orthorhombic Mg2GeO4 (magnesium orthogermanate) (space group Cmc21) by MACE-MPA-0+D3(BJ) (machine-learned potential) → ΔHf -2.49 eV per atom
monoclinic PSI (space group C2/m) by HSE06+D3(BJ) → ΔHf -0.26 eV per atom
orthorhombic Sc2YN3 (space group Cmcm) by r2SCAN+SOC (remark: doubtful: it includes the strain energy of another functional's geometry) → ΔHf -2.05 eV per atom
SrAg2Te2 (space group P-3m1) by MS1 → ΔHf -0.78 eV per atom
monoclinic MgZn2Cd3Se3Te3 (space group Cm) by r2SCAN → ΔHf -0.72 eV per atom
trigonal RbSrSbCl6 (space group P312) by AM05 → ΔHf -1.64 eV per atom
K2NaBi (space group F-43m) by PET-OMat-S (machine-learned potential) → ΔHf -0.35 eV per atom
Zr3HfN2 (space group Amm2) by HSE06 (remark: doubtful: it includes the strain energy of another functional's geometry) → ΔHf -1.33 eV per atom
rhombohedral Ba3Lu4O9 (space group R32) by r2SCAN+D3(BJ) (remark: doubtful: it includes the strain energy of another functional's geometry) → ΔHf -3.53 eV per atom
tetragonal LaTi2Zn (space group P4mm) by rev-vdW-DF2 (remark: doubtful: it includes the strain energy of another functional's geometry) → ΔHf 0.05 eV per atom
rhombohedral ordered Sn0.1Ge0.3Si0.6 (space group R3m) by LDA → ΔHf 0.07 eV per atom
orthorhombic LuAt3 (space group Cmcm) by rVV10 → ΔHf -1.20 eV per atom
tetragonal SrLiN (space group I4mm) by WC → ΔHf -0.28 eV per atom
β-sodium disulfide by HSE06 → ΔHf -0.93 eV per atom; vs experiment: formation enthalpy -398 kJ/mol for Na2S2, or -1.03 eV/atom (powder, 298.15 K, experimental value quoted from the National Bureau of Standards tables)
orthorhombic Cu2GeSSe2 (space group Cmc21) by PBEsol → ΔHf -0.25 eV per atom
In2Au4SbBi (space group Fmmm) by rMS-RPBEl (remark: doubtful: it includes the strain energy of another functional's geometry) → ΔHf -0.11 eV per atom